Task: estimate the MACE-MPA-0 (machine-learned potential) result for BaTi2SnO6 (space group P4/mmm) (remark: without LO-TO splitting).
Answer: highest zone-center phonon frequency 648 cm-1

Task: estimate the WC result for the lithium lead niobium oxide Li2PbNb2O7 (space group I4/mmm, no. 139).
Answer: hole mass (harmonic mean over directions) 1.116 m_e

Task: estimate the MACE-MPA-0+D3(BJ) (machine-learned potential) result for Cd3O10S3 (space group P2_1, no. 4).
Answer: lowest optical phonon at the zone centre (negative if imaginary) 34.37 cm⁻¹

Q: What does GGA-PBE give for PZT 50/50 (space group P4/mmm, no. 123) (remark: doubtful: it includes the strain energy of another functional's geometry)?
A: The formation energy is -2.33 eV/atom.

Task: estimate the EAM (force field) result for the Ta-W compound TaW2 (space group Fmmm, no. 69) ((001) biaxial strain, ε = +1.2%) (remark: without LO-TO splitting).
Answer: highest zone-center phonon frequency 200 cm-1

In experiments on Fe (Im-3m), the shear modulus is 82 GPa (polycrystal, electrolytic). In experiments on Fe (α, bcc, Im-3m), the Young's modulus is 207 GPa (298 K).
Q: What does PET-OMat-S (machine-learned potential) give for iron (space group Fm-3m, no. 225)?
A: The shear modulus (Hill average) is 99.68 GPa, the Young's modulus (Hill average) is 228.4 GPa, the elastic constant C11 is 167.2 GPa, the elastic constant C12 is 77.52 GPa and the elastic constant C44 is 168.8 GPa.

Q: What does PBE+D3(BJ) give for TiHf2S6 (space group P-3m1)?
A: The formation energy is -1.58 eV/atom.

Task: estimate the MACE-MPA-0 (machine-learned potential) result for B3P2As (space group Cm).
Answer: lowest optical phonon at the zone centre (negative if imaginary) 137.3 cm⁻¹

When unstrained La2O3 (P-3m1) is measured, the band gap is 6.0 eV (approximate).
Q: What does GW (G0W0 from PBE) give for hexagonal La2O3 (space group P-3m1) (+1% biaxial strain in the (0001) plane)?
A: The calculated band gap is 5.05 eV.

Task: estimate the PBE+D3(BJ) result for WMoS2Se2 (space group Pm) (+4.5% uniaxial strain along [100]).
Answer: volume 19.0 Å³/atom

Task: estimate the SevenNet-l3i5 (machine-learned potential) result for the strontium calcium zirconium oxide SrCaZr2O6 (space group Pmm2, no. 25).
Answer: shear modulus (Hill average) 47.36 GPa, Young's modulus (Hill average) 125.2 GPa, Poisson's ratio (Hill average) 0.322, longitudinal speed of sound in a polycrystal 6.299 km/s, transverse speed of sound in a polycrystal 3.231 km/s and elastic Debye temperature 438.2 K

Measurements on HfO2 (P21/c) at ambient pressure find a highest zone-centre phonon of 773 cm⁻¹ (Raman scattering).
Task: estimate the GGA-PBE result for hafnium dioxide (space group P4_2/nmc, no. 137) (10 GPa) (remark: without LO-TO splitting).
Answer: highest zone-center phonon frequency 686 cm-1

Q: What does GGA-PBEsol give for GaAl4P4As (space group R3m) (at 8 GPa)?
A: The volume is 19.2 Å³/atom.

Q: What does GGA-PBEsol give for the hafnium carbide Hf6C5 (space group C2/m, no. 12) ((001) biaxial strain, ε = +1.6%)?
A: The volume is 13.7 Å³/atom.

Task: estimate the rev-vdW-DF2 result for palladium dichloride (space group C2/m, no. 12) (cell parameters taken from CuCl2).
Answer: calculated smallest direct gap 0.801 eV

Q: What does GFN1-xTB (tight binding) give for In3GaN3As (space group P3m1) (remark: doubtful: the cell is unstable against strain in DFT)?
A: The elastic constant C44 is 14.00 GPa, the Poisson's ratio (Hill average) is 0.355, the Vickers hardness (empirical estimate) is 3.363 GPa, the longitudinal speed of sound in a polycrystal is 4.019 km/s, the transverse speed of sound in a polycrystal is 1.904 km/s and the elastic Debye temperature is 243.6 K.

Q: What does PBE+D3(BJ) give for Al2BGaN4 (space group P-6m2, no. 187) (remark: without LO-TO splitting)?
A: The highest zone-center phonon frequency is 966 cm-1.

In experiments on Au2PbP2 (Cmcm), the volume is 20.64 Å³/atom (diffraction).
Q: What does GGA-PBE give for Au2PbP2 (space group Cmcm)?
A: The volume is 21.6 Å³/atom.

Q: What does GGA-PBEsol give for the barium gadolinium silicide BaGdSi4 (space group Immm, no. 71) ((010) in-plane biaxial strain of +2%, no out-of-plane cell relaxation)?
A: The mean distance to the nearest neighbour is 2.674 Å, the shortest distance from Gd to its first shell of neighbours is 3.160 Å and the longest distance from Gd to its first shell of neighbours is 3.160 Å.

In experiments on BN (F-43m), the volume is 5.91 Å³/atom (diffraction).
Q: What does LDA give for BN (space group P-6m2) (started as P-6m2)?
A: The volume is 8.7 Å³/atom.

Experiment gives SiC (F-43m) a smallest direct gap of 6.0 eV (3C, 298 K).
Task: estimate the GW (G0W0 from PBEsol) result for 3C-silicon carbide (space group F-43m, no. 216).
Answer: calculated smallest direct gap 5.610 eV

Q: What does r²SCAN give for PbTi2SiO6 (space group P4/mmm)?
A: The calculated band gap is 2.01 eV.

Task: estimate the PBE+U result for the lithium nickel titanium oxide Li2Ni2TiO5 (space group C2, no. 5).
Answer: largest spin moment on one atom 1.760 μB

Experiment gives PtFe (P4/mmm) a saturation moment per atom of 1.7 μB (magnetization).
Task: estimate the r²SCAN result for the Pt-Fe compound PtFe (space group Pm-3m, no. 221) (remark: not the ground state).
Answer: net magnetic moment 1.82 μB/atom